1. SnPBr (P41): GGA-PBEsol volume 28.6 Å³/atom
2. Al3VO6 (C2/m): r2SCAN+U volume 9.9 Å³/atom
3. Cs$_{2}$SnTe$_{4}$ (Pnma): GGA-PBEsol volume 39.9 Å³/atom
4. BaIrAl$_{4}$Si$_{2}$ (P4/mmm): r²SCAN volume 19.2 Å³/atom
5. NaLi2NbSi4O12 (P2/c): r²SCAN volume 10.9 Å³/atom
6. Hf2SiSe2 (R-3m): r²SCAN volume 23.2 Å³/atom
7. LiPt$_{5}$Cu$_{3}$ (P-31m): r²SCAN volume 13.8 Å³/atom
8. LaHf$_{2}$NbN$_{4}$ (R-3m): GGA-PBEsol volume 12.4 Å³/atom
9. YBi3O6 (R-3): r²SCAN volume 17.3 Å³/atom
10. BiZn3O3F5 (P21/m): r2SCAN+rVV10 volume 11.9 Å³/atom
11. Pd$_{8}$GeS (P-4): r2SCAN+rVV10 volume 14.9 Å³/atom
12. Er3Au3Sb4 (I-43d): r²SCAN volume 23.7 Å³/atom
13. Li2Cd2S3 (R-3m): HSE06+D3 volume 17.1 Å³/atom
14. MnCo (P4/mmm): r²SCAN volume 12.2 Å³/atom
15. Li$_{2}$CdSnS$_{4}$ (C222$_{1}$): r2SCAN+rVV10 volume 23.5 Å³/atom [measured: Li2CdSnS4 (Pmn21): volume = 22.48 Å³/atom (296 K, diffraction)]
16. LiRhAl$_{2}$ (Cmme): r²SCAN volume 13.6 Å³/atom [measured: LiRhAl2 (Fm-3m): volume = 13.35 Å³/atom (diffraction)]
17. gadolinium copper oxide (I4/mmm): r2SCAN+U+rVV10 volume 12.7 Å³/atom [measured: volume = 12.85 Å³/atom (diffraction)]
18. LiZn$_{2}$BO$_{4}$ (I-42m): r²SCAN volume 9.5 Å³/atom
19. Ba$_{26}$ScO$_{26}$N (I4mm): r2SCAN0 volume 20.7 Å³/atom
20. MgNiInRhO$_{6}$ (R3): r²SCAN volume 10.6 Å³/atom
21. pyrite-type CdSe2 (Pa-3): r2SCANh volume 24.7 Å³/atom
22. Cs$_{2}$Rb$_{3}$Sr$_{2}$Ta$_{2}$O$_{8}$F$_{3}$ (C2): r²SCAN volume 24.2 Å³/atom
23. K$_{3}$TiS$_{3}$ (Cmce): r²SCAN volume 28.6 Å³/atom
24. Chevrel-phase UMo$_{6}$S$_{8}$: r²SCAN volume 18.3 Å³/atom